Computed values

HSE06@PBE gives Ta2LiKO6 (space group No. 146) (at 6 gigapascals) a calculated lowest direct band-gap energy E_dir of 4.850 eV.
LAK predicts that ZrTiN2 (space group R-3m) has an average DOS within approximately ±0.2 eV of the Fermi level of 0.392 states/eV per atom and a Fermi velocity averaged over the Fermi surface of 6.776 10⁵ m/s.
r²SCAN predicts that AuInO (space group No. 123) (remark: doubtful: it relaxed to a cell whose proportions differ from the given one's by over 8%) has an average DOS within approximately ±0.2 eV of the Fermi level of 0.265 states/eV per atom and a Fermi velocity averaged over the Fermi surface of 5.565 10⁵ m/s.
MACE-MPA-0 (machine-learned potential) predicts that ScLiBa2O4 (space group No. 123) ((001)-plane biaxial strain: +0.5%) has a V/N of 17.8 Å³/atom.
LDA predicts that CsCdI2Br (space group Pmm2) has a V/N of 35.6 Å³/atom.
GGA-PBE gives Ti3SrBa2O9 (space group No. 38) ([100] axis strained uniaxially by -2.25%) a V/N of 13.1 Å³/atom.
HSE06@PBE predicts that Si3C5 (space group No. 215) (under biaxial strain of -2.25% in the (001) plane, other dimensions fixed) has a calculated E_gap of 2.12 eV.
In experiments on CoSi (P213), the formation enthalpy is -100.4 kJ/mol (298 K). r²SCAN predicts that B20 CoSi (space group P213) has a formation enthalpy of -0.51 eV per atom.
PBE0@PBE predicts that orthorhombic CaCsI3 (space group No. 62) has a calculated lowest direct band-gap energy E_dir of 5.458 eV.
MACE-MPA-0 (machine-learned potential) predicts that CsCl-type PdSc has a G_H of 33.28 GPa, a modulus of elasticity (Hill average) of 89.83 GPa, an elastic stiffness coefficient c11 of 132.6 GPa, an elastic stiffness coefficient c12 of 82.94 GPa, an elastic stiffness coefficient c44 of 40.49 GPa and a ν_VRH of 0.349.
GGA-PBE predicts that SnGe (space group Pmm2) (-1% uniaxial strain along [010]) has a V/N of 29.8 Å³/atom.
GGA-PBE gives LaSiGeTaO8 (space group No. 119) ((100)-plane biaxial strain: +1.5%) an energy relative to the unstrained structure of 6.956 meV/atom and a half-trace of the in-plane stress tensor (compression negative) of 5.685 GPa.
GGA-PBEsol gives NbSe2F (space group No. 38) (at 4 gigapascals) a longest Se–neighbour distance in the first coordination sphere of 2.475 Å and a volume change of -8.088 %.
PET-OMat-S (machine-learned potential) gives AlGa2PSb2 (space group No. 156) an elastic stiffness coefficient c44 of 27.49 GPa.
GGA-PBE predicts that Al3Ga2BN6 (space group No. 156) has a cell parameter a of 3.086 Å, a cell parameter along the c axis of 14.96 Å, a mass density of 4.243 g/cm3 and a mean NN distance of 1.831 Å.
r2SCAN+D3(BJ) gives W2SSe3 (space group Pmn21) (+3.6% shear strain between [100] and [010]) a mean NN distance of 2.487 Å, a minimum distance from S to its nearest neighbors of 2.410 Å and a longest S–neighbour distance in the first coordination sphere of 2.415 Å.
PET-OMat-S (machine-learned potential) predicts that RbRu2O6 (space group Fd-3m) has a longitudinal wave speed c_L in a polycrystal of 6.644 km/s, a transverse wave speed c_T in a polycrystalline solid of 3.906 km/s and an elastic Debye temperature θ_D of 527.8 K.
Experimentally, MnSO4 (Cmcm) has an ordered moment of 4.8 μB (for Mn, 4.2 K, neutron powder diffraction). GGA-PBE predicts that MnSO4 (space group No. 63) has a directionally averaged hole effective mass (harmonic mean) of 1.268 m_0 and a maximum local spin moment of 4.544 Bohr magnetons.
rev-vdW-DF2 predicts that PbHfCSn (space group No. 160) has a V/N of 23.3 Å³/atom.
PBE+D3 predicts that CaCdPb (space group P-62m) (+2% uniaxial strain along [1-100]) has a V/N of 28.0 Å³/atom.
LDA predicts that PtRu (space group No. 123) has an average DOS within approximately ±0.2 eV of the Fermi level of 1.295 states/eV per atom and a Fermi velocity averaged over the Fermi surface of 4.987 10⁵ m/s.
RPBE predicts that Ta3Zr2C5 (space group No. 166) ((0001)-plane biaxial strain: -1.2%) has an average DOS within approximately ±0.2 eV of the Fermi level of 0.264 states/eV per atom.
As measured, LiAg (Pm-3m) has a volume of 15.90 Å³/atom (diffraction). GGA-PBE gives beta-LiAg (space group No. 221) a V/N of 16.0 Å³/atom.
LDA predicts that GaIn3TeSe3 (space group No. 156) (remark: doubtful: it includes the strain energy of another functional's geometry) has a formation enthalpy of -0.39 eV per atom.